At the MACE-MPA-0 (machine-learned potential) level, MnFe2Ni3 (C2/m) shows a lowest optical phonon at the zone centre (negative if imaginary) of 108.3 cm⁻¹.
According to r2SCAN, MoN (P63/mmc) (remark: doubtful: the average over energy may be far from the value at the Fermi level itself, and can even change the other way) has a density of states within about 0.2 eV of the Fermi level of 0.361 states/eV per atom.
At the BLYP+D3 level, Na2CuP (Cmcm) (+1.2% axial strain in the [100] direction) shows a computed smallest direct gap of 0.861 eV.
At the PBEsol level, rock-salt lithium chloride ((110) plane strained biaxially by +2.4%, remaining dimensions unchanged) shows a lowest optical phonon at the zone centre (negative if imaginary) of 157.3 cm⁻¹, a mean electronic relative permittivity of 3.017 and a long-wavelength refractive index (mean over directions) of 1.737. In experiments on unstrained LiCl (Fm-3m), the electronic permittivity is 2.78. In experiments on unstrained LiCl (NaCl type, Fm-3m), the refractive index is 1.662 (at 589 nm, 291 K).
At the LDA level, Sc3AlSi (Pm-3m) shows a formation energy of -0.12 eV per atom.
At the r2SCAN level, rubidium niobate (RbNbO3) (Amm2) (in the KNbO3 lattice) shows a computed band gap of 2.45 eV.
At the PBEsol level, Ba2CaZr3O9 (P-3m1) (remark: doubtful) shows a hole mass (harmonic mean over directions) of 1.236 m_e.
At the PBEsol level, K5AgS3 (P-62m) shows a lowest optical phonon at the zone centre (negative if imaginary) of 32.28 cm⁻¹.
At the HSE06@PBE level, ordered Mg0.5Hg0.5Br2 (P-4m2) (in the MgHgCl4 lattice) shows a computed smallest direct gap of 2.940 eV.
At the LDA level, In3Al3PAs5 (Cm) (-4.5% axial strain along [001] at fixed cross-section) shows a computed band gap of 0.66 eV.
At the LDA+U level, Ge3SiO8 (C2/m) shows a computed band gap of 2.12 eV.
According to PBE0@PBE, barium chloride (BaCl2) (Fm-3m) (in the SrCl2 lattice) has a computed smallest direct gap of 7.725 eV.
According to PET-OMat-S (machine-learned potential), GaAl2N3 (P6_3mc) has a formation energy of -1.14 eV per atom.
According to LDA, Hf2ZrTiO8 (P2) (+1.6% uniaxial strain along [001]) (remark: doubtful) has a hole mass (harmonic mean over directions) of 3.066 m_e.
At the HSE06@PBE level, K2AgSbI6 (Fm-3m) shows a computed smallest direct gap of 2.028 eV.
At the r2SCAN+D3(BJ)-ATM level, La4N2S3 (Pnnm) shows a volume of 23.4 Å³ per atom.
According to LAK, cubic SrTiO3 (Pm-3m) has a volume of 12.2 Å³ per atom. In the lab, SrTiO3 (Pm-3m) shows a volume of 11.85 Å³/atom (diffraction).
According to HSE06@PBE, SnMgSTe (R3m) ((0001) in-plane biaxial strain of -1.5%) has a computed smallest direct gap of 1.391 eV.
At the r2SCAN level, MnFe2PtPd8 (Pmm2) (in the MnFe2PtNi8 lattice) shows a net magnetic moment of 1.10 μB per atom.
At the GW (G0W0@PBE) level, potassium nitrite (KNO2) (Cm) shows a computed band gap of 6.83 eV.
According to r2SCAN+rVV10, La2PbSnO6 (R-3) has a mean electron effective mass of 0.89 electron masses.
According to PBE+D3(BJ), Ag3Cu3AlSn (Pm) ((001) in-plane biaxial strain of +1.2%) has a density of states within about 0.2 eV of the Fermi level of 0.277 states/eV per atom.
At the MACE-MPA-0 (machine-learned potential) level, CoPdNi2Si8 (Cm) ((010) in-plane biaxial strain of -0.8%) shows an energy relative to the unstrained cell of 1.168 meV/atom and a mean in-plane stress, positive in tension of -1.671 GPa.
At the rSCAN level, GaAl2P3 (I-4m2) ((100) plane strained biaxially by +2%, remaining dimensions unchanged) shows a hole mass (harmonic mean over directions) of 0.319 m_e, an energy relative to the unstrained cell of 10.68 meV/atom and a mean in-plane stress, positive in tension of 4.110 GPa.